Calculated properties

cubic Cl3HgK in Pm-3m, no. 221 by rVV10 (remark: doubtful: it includes the strain energy of another functional's geometry) => formation energy -1.24 eV atom⁻¹ [measured: Cl3HgK (phase not stated): formation enthalpy = -671.1 kJ/mol]
tetragonal Hf2LiO6Sb in I-42m, no. 121, under 4 GPa pressure by SevenNet-0 (machine-learned potential) => mean atomic volume 12.7 Å^3/atom
LiAl2 in Fm-3m, on the lattice of AuAl2 by MS2 => DOS within ~0.2 eV of EF 0.370 states/eV per atom, average Fermi velocity 11.20 10⁵ m/s
tetradymite-type Sb2SeTe2 by PBE+D4 => minimum optical phonon frequency ω_min at the Γ point (imaginary modes negative) 51.40 1/cm
InGaAlN3 in I4mm by SevenNet-0 (machine-learned potential) (remark: without LO-TO splitting) => ω_max(Γ) 651 1/cm
tetragonal As2BaCo2 in I4/mmm, no. 139, under biaxial strain of +3% in the (001) plane by PBEsol => mean atomic volume 19.0 Å^3/atom
rhombohedral AgAuCl6Tc in R3, no. 146 by PET-OMat-S (machine-learned potential) (remark: doubtful: it includes the strain energy of another functional's geometry) => formation energy -0.66 eV atom⁻¹
wurtzite GaP in P6_3mc, no. 186, lattice fixed to that of AlP by PBEsol => second-order elastic constant C33 180.3 GPa, second-order elastic constant C44 42.33 GPa
orthorhombic CoMnSc in Amm2, no. 38, under biaxial strain of +1% in the (100) plane by PBE (remark: doubtful) => DOS within ~0.4 eV of EF 1.117 states/eV per atom, spin polarization ratio near the Fermi energy -1.61 %, maximum spin magnetic moment on a single atom 2.289 μB, strain energy 1.897 meV atom⁻¹, mean in-plane stress σ∥ (positive = tensile) 2.087 GPa
tetragonal CuInO2 in P4mm, no. 99 by SevenNet-l3i5 (machine-learned potential) (remark: doubtful: it relaxed to a cell whose proportions differ from the given one's by over 8%) => mean atomic volume 13.9 Å^3/atom [measured: CuInO2 (R-3m): volume = 13.60 Å³/atom (diffraction)]
MnHg2S3 in I-4m2 by PBE => maximum spin magnetic moment on a single atom 4.279 μB
ScGeSbTe4 in I-4m2, +1.5% biaxial strain in the (001) plane by PBE => length of lattice vector a 6.124 Å, lattice parameter c 11.89 Å, mass density 5.583 g/cm3, mean nearest-neighbour distance 2.977 Å, minimum first-shell distance around Sc 2.894 Å, maximum first-shell bond length around scandium 3.063 Å
tetragonal O2Zr in P4_2/nmc, no. 137, under 2 GPa pressure by PBE => relative volume change -1.216 %
orthorhombic Mn4NiZn5 in Cmmm, no. 65, under biaxial strain of +3% in the (001) plane by PET-OMat-S (machine-learned potential) => mean atomic volume 13.6 Å^3/atom
rhombohedral Ag3AsO3 in R3c, no. 161, under biaxial strain of +2% in the (0001) plane by PBEsol => strain along the (0001) plane normal -2.047 %
trigonal MnPtTe2 in P-3m1, no. 164, uniaxially strained by +1.5% along [11-20] by PBE => DOS within ~0.4 eV of EF 0.648 states/eV per atom, maximum spin magnetic moment on a single atom 3.607 μB, strain energy 0.138 meV atom⁻¹, σ_uniaxial (tensile > 0) 0.395 GPa